{"compound": "manganese gallium nitride", "space_group": "Pm-3m, #221", "system": "biaxially strained by +1.6% in the (001) plane, cell otherwise fixed", "method": "DFT (r2SCAN)", "magnetic moment per atom [μB per atom]": 1.74}
{"compound": "MnAuSb", "space_group": "F-43m", "method": "DFT (PBE)", "remark": "not the ground state", "magnetic moment per atom [μB per atom]": 1.55}
{"compound": "BaLuMn2O6", "space_group": "Cmmm, #65", "method": "PBE+U", "magnetic moment per atom [μB per atom]": 0.70}
{"compound": "Li3Fe3NiO8", "space_group": "R-3m, #166", "method": "DFT (PBEsol)", "magnetic moment per atom [μB per atom]": 0.20}
{"compound": "CoMnVS4", "space_group": "Imma, #74", "method": "DFT (PBE)", "magnetic moment per atom [μB per atom]": 0.98}
{"compound": "HfMnZn", "space_group": "Ama2, #40", "method": "DFT (PBE)", "magnetic moment per atom [μB per atom]": 0.16}
{"compound": "ordered FeS0.25Te0.75", "space_group": "I4mm, #107", "system": "under 12 GPa pressure", "method": "DFT-LDA", "magnetic moment per atom [μB per atom]": 0.86}
{"compound": "Mn2CoSn3O9", "space_group": "C2/c, #15", "method": "PBE+U", "magnetic moment per atom [μB per atom]": 0.00}
{"compound": "ordered MnSe0.5Te0.5", "space_group": "P3m1, #156", "method": "rev-vdW-DF2", "remark": "not the ground state", "magnetic moment per atom [μB per atom]": 2.48}
{"compound": "NaFeO2", "space_group": "C2/m", "system": "+1.5% biaxial strain in the (001) plane", "method": "LAK", "magnetic moment per atom [μB per atom]": 0.00, "observed": "unstrained NaFeO2 (R-3m): saturation moment per atom 1.25 μB (in a saturating field, pulsed-field magnetization to 25 T)"}
{"compound": "RuCoNi", "space_group": "I4mm, #107", "method": "WC", "remark": "doubtful", "magnetic moment per atom [μB per atom]": 0.34}
{"compound": "SrYCoO4", "space_group": "Cmmm, #65", "system": "Amm2 configuration, 67% heteroatomic pairs", "method": "AM05", "magnetic moment per atom [μB per atom]": 0.05}
{"compound": "Fe7Co", "space_group": "Im-3m", "method": "AM05", "magnetic moment per atom [μB per atom]": 2.31}
{"compound": "Na2ZnMnO4", "space_group": "P-6m2, #187", "method": "PW91", "magnetic moment per atom [μB per atom]": 0.37}
{"compound": "Mg3Mn4Al2", "space_group": "P-1, #2", "method": "DFT (PBE)", "magnetic moment per atom [μB per atom]": 0.37}
{"compound": "RuCoSi2", "space_group": "P21, #4", "system": "+1.2% shear deformation between [010] and [100]", "method": "DFT (PBE)", "magnetic moment per atom [μB per atom]": 0.24}